First-principles data

tetragonal Zr-Ag compound Zr2Ag (space group I4/mmm) was studied in EAM (force field) (remark: doubtful: it relaxed to a cell whose proportions differ from the given one's by over 8%), where its volume equals 21.4 Å³/atom. Experiment gives it a volume of 21.08 Å³/atom (diffraction).

Within PET-OMAD-S (machine-learned potential), L12 Pt3Sn (space group Pm-3m) is found to have a shear modulus (Hill average) of 61.08 GPa, a Young's modulus (Hill average) of 166.7 GPa, an elastic constant C11 of 269.4 GPa, an elastic constant C12 of 173.2 GPa, an elastic constant C44 of 71.64 GPa and a Poisson's ratio (Hill average) of 0.365.

hexagonal La2O2S (space group P-3m1) (under biaxial strain of +4.5% in the (0001) plane) was studied in LDA, where its theoretical smallest direct gap equals 3.484 eV.

tetragonal ordered MgS0.5Te0.5 (space group P-4m2) was studied in PBE, where its electron effective mass equals 0.25 m_e.

Within r²SCAN, cubic Si4Ge3C (space group P-43m) is found to have a density of states within about 0.4 eV of the Fermi level of 0.054 states/eV per atom and an energy of mixing from SiC and SiGe in the F-43m structure of 284.8 meV/atom.

w-BN (space group P63mc) was studied in r2SCAN+D3(BJ), where its electron effective mass equals 0.40 m_e.

Within PBEsol, cubic Pt-Cu compound PtCu3 (space group Pm-3m) (at 6 GPa) is found to have a Drude plasma energy (mean over directions) of 6.729 eV and a resistivity times mean free path, ρλ (mean over directions) of 8.391 10⁻¹⁶ Ω m².

monoclinic yttrium indium copper oxide Y2InCu3O6 (space group C2/m) was studied in HSE06 (remark: doubtful: it includes the strain energy of another functional's geometry), where its energy of mixing from YCuO2 and InCuO2 in the R-3m structure equals 21.21 meV/atom.

tetragonal ordered Mg0.5Zn0.5S (space group P-4m2) was studied in PET-OMAD-S (machine-learned potential), where its volume equals 20.8 Å³/atom.

MgGeO3 ilmenite (at 4 GPa) was studied in BLYP, where its hole mass (harmonic mean over directions) equals 1.964 m_e.

AlB2-type NbB2 (space group P6/mmm) (at 4 GPa) was studied in PBEsol, where its lattice constant a equals 3.082 Å, its lattice constant c equals 3.273 Å, its density equals 7.062 g/cm³, its mean distance to the nearest neighbour equals 1.992 Å, its shortest distance from Nb to its first shell of neighbours equals 2.418 Å and its longest distance from Nb to its first shell of neighbours equals 2.418 Å. Experimentally, NbB2 (hexagonal, P6/mmm) at ambient pressure has a density of 6.97 g/cm³. Experimentally, NbB2 (ε, AlB2 type, P6/mmm) at ambient pressure has a = 3.089, c = 3.3 Å.

Within GFN1-xTB (tight binding), cubic ordered AlAs0.25P0.75 (space group P-43m) is found to have a volume of 21.4 Å³/atom.

Within PBEsol, zinc-blende CdS (space group F-43m) (at 6 GPa) is found to have a lattice constant a of 5.678 Å, a density of 5.242 g/cm³, a mean distance to the nearest neighbour of 2.459 Å, a shortest distance from Cd to its first shell of neighbours of 2.459 Å, a longest distance from Cd to its first shell of neighbours of 2.459 Å and a change in volume of -7.741 %. Experiment gives CdS (cubic, F-43m) at ambient pressure a density of 4.82 g/cm³. Experiment gives CdS (zincblende, F-43m) at ambient pressure a = 5.838 Å.

Within PBEsol, tetragonal Os-Al compound OsAl2 (space group I4/mmm) (remark: doubtful: the gap is so narrow that the bands may be inverted) is found to have a hole mass (harmonic mean over directions) of 0.231 m_e.

rock-salt SrS (space group Fm-3m) was studied in PBEsol, where its shear modulus (Hill average) equals 34.66 GPa, its Young's modulus (Hill average) equals 85.47 GPa, its elastic constant C11 equals 123.0 GPa, its elastic constant C12 equals 18.56 GPa and its elastic constant C44 equals 26.20 GPa.

cubic ordered Na0.75Li0.25Br (space group Pm-3m) was studied in PBE, where its bulk modulus equals 21 GPa.

Within PET-OMat-S (machine-learned potential), tetragonal B2NAs (space group P-4m2) is found to have a formation energy of 0.10 eV/atom.

Within PBEsol, K3P (space group Fm-3m) (remark: without LO-TO splitting) is found to have a highest zone-center phonon of 145 cm-1.

Within LDA (VWN), orthorhombic molybdenum tungsten carbide MoWC (space group Pmn21) is found to have a density of states within about 0.2 eV of the Fermi level of 0.532 states/eV per atom.

MgAgAs-type HfNiSn was studied in PBEsol, where its volume equals 18.3 Å³/atom. As measured, it has a volume of 18.77 Å³/atom (diffraction).

Within r2SCAN+rVV10, tetragonal In (space group I4/mmm) (at 1 GPa) is found to have a volume of 25.3 Å³/atom. As measured, In (I4/mmm) at ambient pressure has a volume of 25.49 Å³/atom (diffraction).

Within HSE06, zinc-blende AlP (space group F-43m) (at 3 GPa) is found to have a theoretical band gap of 2.25 eV. In the lab, AlP (F-43m) at ambient pressure shows a band gap of 2.52 eV (0 K, indirect).

Within revPBE, rutile GeO2 (space group P42/mnm) (under biaxial strain of -3.6% in the (001) plane) is found to have a theoretical smallest direct gap of 2.081 eV. As measured, unstrained GeO2 (rutile, P42/mnm) has a band gap of 4.68 eV.

Within PBEsol, Ni2Ga3 (space group P-3m1) (+1% biaxial strain in the (0001) plane) (remark: doubtful) is found to have an energy relative to the unstrained cell of 2.519 meV/atom.